DFT results

Calculations on cubic Br6CaCsRbZn (space group F-43m) with PBE+D3 yield a volume of 33 Å³ per atom.
With PBE, we obtain for neutral antisite Sn on the Si sublattice (SnSi) (site 1 of 5) in triclinic Ge5Si5Sn2 (space group P1) (36-atom cell) a calculated gap between filled and empty levels of 0.136 eV.
With PW91, we obtain for C49 HfSi2(001) (space group Cmcm) (3.7 Å film) a density of states within about 0.2 eV of the Fermi level of 0.614 states/eV per atom.
With PBE, we obtain for orthorhombic Si2Ti(010) (space group Immm) (5.1 Å film) a work function of 4.3 eV. Experiment gives Si2Ti (Fddd) a work function of 4.1 eV.
Calculations on CdGeP2 chalcopyrite with PBEsol+D3 yield a volume of 22 Å³ per atom. Experimentally, it has a volume of 22.15 Å³/atom (diffraction).
Calculations on the neutral Sb vacancy (VSb) in orthorhombic NiSb2 (space group Pnnm) (24-atom cell, Ni-rich) with PBEsol yield a formation energy of 1.7 eV.
Calculations on TaVO5 (space group P21/m) with PBEsol yield a calculated smallest direct gap of 2.112 eV.
With vdW-DF-cx, we obtain for CSZr2 MAX phase a density of states within about 0.4 eV of the Fermi level of 0.214 states/eV per atom.